We ran PBE+D3(BJ) on rock-salt SiC in Fm-3m and found that its density of states within about 0.2 eV of the Fermi energy is 0.136 states/eV per atom.

When tetragonal SiS₂ in I-42d is calculated with LDA, the computed minimum direct energy gap is 2.713 eV.

We ran GGA-PBEsol on NiCu in Cmmm (remark: doubtful: the average over energy may be far from the value at the Fermi level itself, and can even change the other way) and found that its density of states within about 0.2 eV of the Fermi energy is 0.956 states/eV per atom.

We ran GGA-PBEsol on InGaN2 in P3m1 (+1.5% biaxial strain in the (0001) plane) and found that its strain energy is 5.240 meV atom⁻¹ and its mean biaxial stress (tension positive) is 4.374 GPa.

We ran LDA on 2H-WTe₂ in P6₃/mmc and found that its lowest zone-center optical phonon frequency (negative if imaginary) is 29.86 cm^-1.

When VZnNaO₄ in Cmcm is calculated with PBE+U, the net magnetic moment μ is 0.00 μB per atom.

We ran GGA-PBEsol on hP12-WB2 in P63/mmc and found that its density of states within about 0.4 eV of the Fermi energy is 0.268 states/eV per atom, its G_VRH is 232.1 GPa, its modulus of elasticity (Hill average) is 566.5 GPa, its C11 is 609.4 GPa, its C12 is 160.9 GPa and its C13 is 200.1 GPa.

We ran r2SCAN+D3(BJ) on Bi₂Y₂Se₃Te₃ in Cm ((100)-plane biaxial strain: -1.5%) and found that its m_e* is 0.28 m_0.

We ran SevenNet-0 (machine-learned potential) on Sn₄Ge₂SeTe₅ in P3m1 ((0001)-plane biaxial strain: -1.5%) and found that its strain energy is 2.159 meV atom⁻¹ and its mean biaxial stress (tension positive) is -0.767 GPa.

We ran GGA-PBE on rock-salt InN (pressure: 3 GPa) (remark: without LO-TO splitting) and found that its top zone-centre optical mode is 262 cm^-1. As measured, InN (F-43m) has a highest zone-centre phonon of 457 cm⁻¹ (film, Raman scattering).

We ran r²SCAN on LiPdGaH6 in P-31c and found that its E_f is 0.03 eV atom⁻¹.

When ordered Na₀.₇₅Li₀.₂₅S in P-6m2 (-1% [0001] uniaxial strain) is calculated with GGA-PBEsol (remark: doubtful), the static dielectric constant κ is 8.9.

When Cr₂Mo₅ in Fmmm is calculated with MACE-MPA-0 (machine-learned potential), the K_0 is 299 GPa.

When alpha-Si₃N₄ is calculated with GFN1-xTB (tight binding), the hole effective mass (harmonic mean over directions) is 2.412 m_0.

We ran RPBE on a 2D slab of SnO (uniaxially strained in-plane by +2.4%, normal to a shortest lattice vector) and found that its strain energy is -0.066 meV atom⁻¹ and its uniaxial stress (tension positive) is -0.020 N/m.

When BaSrZr2O6 in Amm2 is calculated with SevenNet-0 (machine-learned potential) (remark: without LO-TO splitting), the top zone-centre optical mode is 737 cm^-1.

When α-IrNa₂O₃ (+2.4% [010] uniaxial strain) is calculated with GGA-PBEsol, the length of lattice vector a is 5.417 Å, the b-axis lattice constant is 9.663 Å, the c-axis lattice parameter is 5.539 Å, the ρ_calc is 6.974 g/cm^3, the avg. NN distance r_NN is 2.115 Å and the d_min(Ir–first shell) is 2.031 Å. Measurements on IrNa2O3 (C2/m) find a = 5.43, b = 9.4, c = 5.61 Å (single crystal, single-crystal XRD, on the paper's own axes).

We ran GGA-PBEsol on InGaBAs3 in P3m1 (on the lattice of InGaBP3) and found that its density of states within about 0.2 eV of the Fermi energy is 0.078 states/eV per atom.

When SnSi3Ge4 in I-42m is calculated with HSE06@PBE, the computed bandgap is 0.97 eV.

When HfGa₂CdO₆ in P-3m1 is calculated with vdW-DF-cx, the computed bandgap is 1.13 eV.

We ran GW (G₀W₀@PBE) on PbSnSSe in Pm (-1% biaxial strain in the (001) plane) and found that its computed minimum direct energy gap is 1.026 eV.

When a 2D slab of BO₂N (uniaxially strained in-plane by +0.5%, normal to a shortest lattice vector) is calculated with PBE0@PBE, the computed minimum direct energy gap is 3.213 eV.

When GaInSc₂O₆ in P-3m1 ((0001)-plane biaxial strain: -1%) is calculated with r2SCAN0, the computed bandgap is 5.06 eV.

We ran PBE+D3(BJ) on PtZrS₄ in P2/m (+1.2% [010] uniaxial strain) and found that its length of lattice vector a is 5.602 Å, its b-axis lattice constant is 3.651 Å, its c-axis lattice parameter is 5.809 Å, its ρ_calc is 5.804 g/cm^3, its avg. NN distance r_NN is 2.452 Å and its d_min(S–first shell) is 2.426 Å.